aluminium nitride (F-43m), (001)-plane biaxial strain: +0.8%; DFT (PBE) (remark: without LO-TO splitting); highest zone-center phonon: 631 cm-1 [expt.: AlN (F-43m): highest zone-centre phonon 646 cm⁻¹ (film, infrared spectroscopic ellipsometry)]
Na2PdC2 (P-3m1), +2.4% biaxial strain in the (0001) plane; DFT (LDA) (remark: without LO-TO splitting); highest zone-center phonon: 1890 cm-1 [expt.: unstrained Na2PdC2 (P-3m1): highest zone-centre phonon 1862 cm⁻¹ (powder, Raman)]